tetragonal MoGeSi (I4mm); DFT-PBEsol (remark: without LO-TO splitting); maximum zone-center phonon frequency (no LO-TO splitting) 362 1/cm
trigonal ordered Ta0.5Nb0.5C (P-3m1); DFT-r2SCAN (remark: without LO-TO splitting); maximum zone-center phonon frequency (no LO-TO splitting) 619 1/cm
trigonal Hf2TiCN2 (P-3m1); PET-OMat-S (machine-learned potential) (remark: without LO-TO splitting); maximum zone-center phonon frequency (no LO-TO splitting) 619 1/cm
antiperovskite Ti3InC (Pm-3m); PET-OMat-S (machine-learned potential) (remark: without LO-TO splitting); maximum zone-center phonon frequency (no LO-TO splitting) 643 1/cm
wurtzite BP, at 1.5 gigapascals; vdW-DF-cx (remark: without LO-TO splitting); maximum zone-center phonon frequency (no LO-TO splitting) 820 1/cm [lab value: BP (zinc blende, F-43m) at ambient pressure: highest zone-centre phonon 794 cm⁻¹ (300 K, Raman scattering)]
AuTa (P4/mmm); PET-OMAD-S (machine-learned potential) (remark: without LO-TO splitting); maximum zone-center phonon frequency (no LO-TO splitting) 150 1/cm
Ge3Si5 (P-4m2); PET-OMAD-S (machine-learned potential) (remark: without LO-TO splitting); maximum zone-center phonon frequency (no LO-TO splitting) 471 1/cm
tetragonal HfZrCSi (P4/mmm); MACE-MPA-0 (machine-learned potential) (remark: without LO-TO splitting); maximum zone-center phonon frequency (no LO-TO splitting) 413 1/cm